Simulation summary

MACE-MPA-0 (machine-learned potential) predicts that 211 MAX phase Zr₂CAl has a volume per atom of 17.3 Å3/atom.

PBEsol gives YAlO3 (R32) (at 4 GPa) a volume per atom of 11.1 Å3/atom. As measured, YAlO3 (P63/mmc) at ambient pressure has a volume of 12.34 Å³/atom (diffraction).

PBEsol gives ScInN2 (Cm) a direction-averaged hole mass mh (harmonic mean) of 0.542 m_e.

GFN1-xTB (tight binding) predicts that Ti₂SSe₃ (P3m1, No. 156) (remark: doubtful: it relaxed to a cell whose proportions differ from the given one's by over 8%) has a N(E) within ~0.2 eV of EF of 0.715 states/eV per atom.

PBE gives Pb₂BiTaO₆ (P4/mmm, No. 123) (remark: without LO-TO splitting) a highest optical phonon frequency at Γ of 705 cm-1.

HSE06@PBE predicts that GeSi₂O₆ (C2, No. 5) (-2.25% biaxial strain parallel to (100)) has a calculated bandgap energy of 6.32 eV.

RPBE predicts that FePt₂Ni₄ (R3̄m, No. 166) has a net magnetic moment μ of 0.86 μ_B/atom.

rSCAN gives Pt₈GeSi₃ (P2/m, No. 10) (+1% biaxial strain parallel to (001)) a N(E) within ~0.4 eV of EF of 0.258 states/eV per atom.

PBE gives LuBi₂O₄Br (P4/mmm, No. 123) a density of 8.751 g/cm3, a ⟨dNN⟩ of 2.417 angstrom, an a-axis length of 3.872 angstrom, a c-axis lattice parameter of 9.324 angstrom and a mean distance between the lutetium site and the 8 closest atoms of 2.352 angstrom. Experiment gives LuBi2O4Br (P4/mmm) a = 3.841, c = 9.12 Å (diffraction).

PBEsol gives TaVO₅ (P2/m, No. 10) (under 5 GPa) an a-axis length of 6.327 angstrom, a unit-cell parameter b of 3.567 angstrom, a c-axis lattice parameter of 7.400 angstrom, a density of 6.272 g/cm3, a ⟨dNN⟩ of 1.814 angstrom and a shortest O–X distance (X in the first shell) of 1.665 angstrom.

PBE0 predicts that In₂SbP (P4̄m2, No. 115) has a calculated bandgap energy of 0.85 eV.

LDA predicts that HgNiO₂ (R3̄m, No. 166) has a formation enthalpy of -0.79 eV atom⁻¹.